Within DFT-HSE06, Au₂GeSSe₂ (Cmc2₁, no. 36) (remark: doubtful: it relaxed to a cell whose proportions differ from the given one's by over 8%) is found to have a theoretical smallest direct gap of 2.075 eV.

Within DD-r²SCANH, zirconium oxide (ZrO₂) (C2/m, no. 12) is found to have a theoretical smallest direct gap of 7.301 eV. In the lab, ZrO2 (monoclinic, P21/c) shows a smallest direct gap of 5.3 eV (electron energy loss spectroscopy).